| compound | symmetry | case | theory | result | experimental value |
|---|---|---|---|---|---|
| As4Mg5Sr | P-3m1 | carriers: electrons | a calculation of masses (PBEsol's bands fitted to HSE06's, without spin-orbit coupling) | minimum eigenvalue of the electron effective mass tensor at the HSE06 level 0.28 mₑ; HSE06 electron effective mass along the heaviest direction 2.25 mₑ; HSE06 electron DOS mass 1.71 mₑ; assured electron DOS mass mde calculated with the HSE06 hybrid functional 1.71 mₑ; n-type Fermi surface complexity factor Nv*K* from HSE06 9.1; assured electron complexity factor (HSE06) 9.1 | - |
| NaO8Pa3 | C2/m | - | HSE06 | calculated minimum vertical gap between the valence and conduction bands 4.84 eV | - |
| AuMg2Zn3 | P63/mmc | - | r2SCAN, for the best-conducting or the mean polarisation | lowest plasmon energy for the most conductive or the average polarisation 12.35 eV | - |
| KBaCuO3 | Imm2 | - | PBE | magnetic moment 0.06 μB/atom | - |
| platinum diselenide | Fd-3m | temperature: 300 | r2SCAN | 4ph scattering rate Γ_4ph normalised by the total rate for heat-carrying modes at room temperature (BTE with r2SCAN force constants) 5 %; thermal-conductivity-weighted median phonon mean free path at room temperature from r2SCAN BTE calculations 376.6 nm; κL(isotopically pure)/κL(natural) − 1 (r2SCAN, 300 K) 3.0 % | - |
| C2I7Y6 | C2/m | - | r2SCAN+rVV10, from the Fermi surface | average plasma frequency 1.39 eV | - |
| copper(II) selenide | Pmmn | - | r2SCAN+rVV10 | formation energy from the elements -0.08 eV atom⁻¹ | CuSe (P63/mmc): formation enthalpy = -39.6 kJ/mol (at 298 K, by calorimetry) |
| Ba2CuN2Rh | Pmmm | - | r2SCAN | room-temperature resistivity 14.6 uOhm cm | - |
| BrClNa2O3 | Pm | - | r2SCAN | average volume per atom 18.6 A^3/atom | - |
| CSe2Zr2 | P-3m1 | - | r2SCAN+rVV10 | magnetic moment 0.00 μB/atom | - |
| Ac2BaO5Pt | Pnma | - | r2SCAN | volumetric mass density 8.71 g/cc; decomposition energy (negative if stable) 37 meV atom⁻¹; cohesive energy (E_coh) 6.02 eV atom⁻¹ | - |
| Ca2HfS4 | Pbam | - | r2SCAN+rVV10 | average volume per atom 22.3 A^3/atom | - |
| CdO6Sr2W | P21/c | - | r2SCAN | electronic contribution to the dielectric constant from r2SCAN 4.34 | - |
| MgCu2Ga | Fm-3m | - | PBE | volumetric mass density 6.41 g/cc; decomposition energy (negative if stable) 43 meV atom⁻¹; cohesive energy (E_coh) 2.93 eV atom⁻¹; total density of states (TDOS) at EF 0.21 per eV per atom | - |
| As2ClCu | R3m | - | r2SCAN | electronic dielectric constant 8.24; lowest zone-centre optical mode frequency 53 1/cm; highest Γ-point phonon frequency including LO–TO splitting 329 1/cm; mean wavenumber of the polar vibrational modes 125 1/cm | - |
| BaC8Cd | Pmmm | - | r2SCAN | average volume per atom 12.6 A^3/atom | - |